Simulation summary

vdW-DF3-opt2 run on Heusler Ni2MnSn (Fm-3m) finished: formation energy from the elements = -0.15 eV/atom [measured: formation enthalpy -118.8 kJ/mol (298 K, direct reaction calorimetry)]